DFT results

| formula | symmetry | system | functional | remark | result | experiment |
|---|---|---|---|---|---|---|
| gadolinium scandate (GdScO3) | Pnma, #62 | uniaxially strained by +2% along [100] | rigid-ion Morse (force field) | - | lowest zone-centre optic mode frequency (negative when imaginary) 64.97 cm-1 | - |
| Zn2PdBa | R-3m, #166 | (0001) in-plane biaxial strain of +1.2% | r2SCAN | - | cell volume per atom 24.5 Å³/atom | - |
| W2VS4 | C2/m, #12 | - | MACE-MPA-0 (machine-learned potential) | - | cell volume per atom 15.9 Å³/atom | - |
| aluminum niobate (AlNbO4) | Cmmm, #65 | (100) in-plane biaxial strain of +1% | HSE06 | - | a-axis length 6.344 angstrom; lattice parameter b 6.555 angstrom; c 3.006 angstrom; mass per unit volume 4.885 g/cm³; average distance from each atom to its closest neighbor 1.952 angstrom; minimum distance from Al to its nearest neighbors 1.934 angstrom | - |
| wurtzite GaP | P63mc | +3.6% biaxial strain in the (10-10) plane, other dimensions held | SCAN0 | - | calculated E_gap 2.66 eV | GaP (P63mc): band gap = 2.19 eV (nanostructure, film, 10 K, photoluminescence excitation) |
| GaNi2Y2 | Immm, #71 | (001) in-plane biaxial strain of +1.5% | r2SCAN | without LO-TO splitting | highest phonon wavenumber at q = 0 (without LO–TO splitting) 185 cm-1 | - |
| Pb2SeTe | P4/nmm, #129 | (001) in-plane biaxial strain of +2.4%, no out-of-plane cell relaxation | PET-OMat-S (machine-learned potential) | - | lowest zone-centre optic mode frequency (negative when imaginary) -58.88 cm-1 | - |
| Mg3BeS2Se2 | R3m, #160 | - | r2SCAN | doubtful | average electron effective mass 0.41 m0 | - |
| Al2Co | P-62m, #189 | - | PBEsol | - | lowest zone-centre optic mode frequency (negative when imaginary) 156.0 cm-1 | - |
| Al6GaAs7 | R3m, #160 | - | r2SCAN | - | cell volume per atom 22.9 Å³/atom | - |
| La8Se11S | Pm, #6 | - | HSE06 | - | enthalpy of formation -2.31 eV atom⁻¹ | - |
| Li2ThSr2Te5 | C2/m, #12 | - | r²SCAN+SOC | - | average electron effective mass 0.50 m0 | - |
| Li6S2Se | I4/mmm | - | OFR2 | - | cell volume per atom 15.7 Å³/atom | - |
| VRb2AgO4 | I-42m, #121 | pressure: 2.5 GPa | HSE06+BSE | - | Eb (lowest direct exciton) 1.908 eV; spectral position of the lowest-energy bright exciton 2.384 eV | - |
| VNi | P21/m | -1.6% uniaxial strain along [010] | PBEsol | without LO-TO splitting | highest phonon wavenumber at q = 0 (without LO–TO splitting) 318 cm-1 | - |
| Be4CdSSe4 | I-4m2, #119 | - | r2SCAN | without LO-TO splitting | highest phonon wavenumber at q = 0 (without LO–TO splitting) 589 cm-1 | - |
| cubic rhenium trioxide | Pm-3m, #221 | uniaxially strained by +1.5% along [111] | MACE-MPA-0 (machine-learned potential) | - | cell volume per atom 13.7 Å³/atom | unstrained ReO3 (Pm-3m): volume = 13.02 Å³/atom (diffraction) |
| Li2AuZr | Pmm2, #25 | - | MS2 | - | enthalpy of formation -0.18 eV atom⁻¹ | - |
| NiAgRuTa | Pmmm, #47 | - | SCAN | - | electronic DOS in a window of about ±0.2 eV centered on the Fermi energy 0.204 states/eV per atom; average Fermi velocity 3.890 10⁵ m/s | - |
| Cd5MgS6 | Cm, #8 | (010) in-plane biaxial strain of -3.6%, no out-of-plane cell relaxation | r²SCAN+rVV10 | - | strain energy per atom 29.41 meV/atom; average in-plane stress (tensile positive) -5.686 GPa | - |
| Ti5MoN6 | P4/mmm, #123 | with the lattice vectors of ZrTi5N6 | r2SCAN | - | electronic DOS in a window of about ±0.4 eV centered on the Fermi energy 0.503 states/eV per atom | - |
| HgZn4S2Se3 | R3m | - | HISS | - | calculated E_gap 2.29 eV | - |
| InRh2Mg | Fm-3m, #225 | - | AM05 | - | cell volume per atom 15.6 Å³/atom | - |
| HfMoVN3 | Imm2 | - | PBEsol | without LO-TO splitting | highest phonon wavenumber at q = 0 (without LO–TO splitting) 642 cm-1 | - |
| PtCuCaSi2 | I-4m2, #119 | (001) in-plane biaxial strain of +2.4% | rVV10 | - | cell volume per atom 17.8 Å³/atom | - |
| SrCaO2 | R-3m | - | LDA | doubtful: it includes the strain energy of another functional's geometry | enthalpy of formation -3.18 eV atom⁻¹ | - |
| InBiTe2 | R-3m | - | HSE12 | - | calculated E_gap 0.00 eV | - |
| GeZr2O6 | Cm, #8 | - | HSE06 | - | calculated E_gap 4.30 eV | - |
| InZrSc | P63/mmc, #194 | - | HSE06 | - | C33 164.4 GPa; C44 57.25 GPa; νH 0.292; polycrystalline longitudinal sound velocity 4.844 km/s; transverse sound velocity vt of the polycrystalline aggregate 2.624 km/s; Debye temperature ΘD from the average sound velocity 308.5 K | - |
| FeFrF6 | R-3m, #166 | - | HSE03 | - | calculated E_gap 3.83 eV | - |
| Zn3CdMg2Te6 | P3m1, #156 | - | PET-OMat-S (machine-learned potential) | - | enthalpy of formation -0.59 eV atom⁻¹ | - |
| barium zinc oxysulfide (BaZnOS) | P63mc, #186 | - | PBEsol | - | enthalpy of formation -1.82 eV atom⁻¹ | - |